Simulation summary

Within r2SCAN meta-GGA, orthorhombic dibarium silicate [Pnma, No. 62] is found to have a binding energy per atom relative to free atoms of 6.14 eV per atom. Within r2SCAN meta-GGA, scheelite-type barium tungsten oxide is found to have a lattice parameter along the a axis of 5.644 angstrom and a length of lattice vector c of 12.687 angstrom. In experiments on it, a = 5.64, c = 12.7 Å (tetragonal). Within DFT (PBEsol), fluorite-type cobalt disilicide is found to have a lattice parameter along the a axis of 5.312 angstrom. Experimentally, it has a = 5.364 Å (cubic). PbB4O7 [Pmn21] was studied in vdW-DF2, where its lattice parameter along the a axis equals 11.066 angstrom, its b lattice parameter equals 4.551 angstrom and its length of lattice vector c equals 4.346 angstrom. Measurements on it find a = 10.86, b = 4.463, c = 4.251 Å (293 K, diffraction, on the paper's own axes). BaTm2ZnO5 [Pnma, No. 62] was studied in r2SCAN+D3, where its lattice parameter along the a axis equals 12.130 angstrom, its b lattice parameter equals 5.624 angstrom and its length of lattice vector c equals 6.940 angstrom. In experiments on it, a = 12.258, b = 5.684, c = 7.01 Å (diffraction, on the paper's own axes). BaLa2In2S7 [Pbam, No. 55] was studied in BEEF-vdW, where its lattice parameter along the a axis equals 11.785 angstrom, its b lattice parameter equals 12.600 angstrom and its length of lattice vector c equals 4.108 angstrom. Within DFT (PBE), cubic trisilicon tetranitride is found to have an average volume per atom of 8.4 Å³ per atom. As measured, Si3N4 (P63/m) has a volume of 10.42 Å³/atom (diffraction). orthorhombic tritantalum pentanitride was studied in RPBE, where its E_f equals -0.89 eV per atom. When it is measured, the formation enthalpy is -849.8 kJ/mol (powder, high-temperature oxide melt drop solution calorimetry). Within BLYP, chalcopyrite CdSnAs2 [I-42d] is found to have an average volume per atom of 31.4 Å³ per atom. Within r2SCAN+D3, triclinic copper(II) tungstate [P-1, No. 2] is found to have a lattice parameter along the a axis of 4.683 angstrom, a b lattice parameter of 4.861 angstrom, a length of lattice vector c of 5.833 angstrom, an α of 87.96 °, a ∠(a, c) of 82.77 ° and a lattice angle γ of 87.36 °. Experiment gives it a = 4.709, b = 5.845, c = 4.884 Å (triclinic cuproscheelite, powder x-ray diffraction, on the paper's own axes). Within RPBE, Ca2MgSi2O7 [P-421m] is found to have a static dielectric constant of 13.6. As measured, it has a static permittivity of 7.97 (along c, two-terminal capacitance at 1 MHz). Sr3Cu2Sc2O5S2 [I4/mmm] was studied in r2SCAN+rVV10, where its binding energy per atom relative to free atoms equals 5.77 eV per atom. Within RPBE, chalcopyrite silver aluminum disulfide [I-42d, No. 122] is found to have an E_f of -0.73 eV per atom. Tl2TeI6 [P2_1/c, No. 14] was studied in HSE06, corrected for spin-orbit coupling, where its E_f equals -0.37 eV per atom. RbSn2Br5 [I4/mcm, No. 140] was studied in DFT (PBEsol), where its lattice parameter along the a axis equals 8.224 angstrom and its length of lattice vector c equals 14.824 angstrom. In experiments on it, a = 8.433, c = 14.735 Å (tetragonal, (NH4)Pb2Br5 type, 295 K, neutron powder diffraction). chalcopyrite copper gallium ditelluride [I-42d, No. 122] was studied in HSE06+D3, where its bulk modulus B0 equals 61 GPa. In experiments on it, the bulk modulus is 44 GPa (chalcopyrite). Within HSE06 hybrid DFT, AgAsSe2 [R-3m] is found to have a lattice parameter along the a axis of 3.874 angstrom and a length of lattice vector c of 19.785 angstrom. Experimentally, AgAsSe2 (R-3m) has a = 3.915, c = 20.376 Å (diffraction). Within r2SCAN+D4, AgAuTe4 [P2/c, No. 13] is found to have an average volume per atom of 28.7 Å³ per atom. In experiments on it, the volume is 27.81 Å³/atom (diffraction). Within revPBE+D3, HoRh [Pm-3m, No. 221] (remark: 4f moments left out) is found to have a net spin moment of 0.00 μB per atom. Within revPBE+D3, rock-salt ZrC [Fm-3m] is found to have an average volume per atom of 12.6 Å³ per atom. As measured, it has a volume of 12.98 Å³/atom (298 K, diffraction). Within B3LYP, Rb2Cu2TiS4 [P42/mcm] (on the r2SCAN structure) is found to have a calculated band gap of 3.05 eV. Experiment gives it a band gap of 2.19 eV (optical absorption). shandite-type Co3Sn2S2 was studied in optB86b-vdW, where its net spin moment equals 0.14 μB per atom. In the lab, it shows a net moment of 0.129 μB/atom (roughly, at 2 K, by SQUID magnetometry, on a single crystal). Within r2SCAN+rVV10, L12 Pd3Sn [Pm-3m] is found to have an average volume per atom of 15.8 Å³ per atom. As measured, it has a volume of 15.61 Å³/atom (diffraction). Within PBE0, lithium perchlorate [Pnma, No. 62] is found to have an average volume per atom of 12.2 Å³ per atom. Measurements on LiClO4 (Pnma) find a volume of 12.05 Å³/atom (diffraction).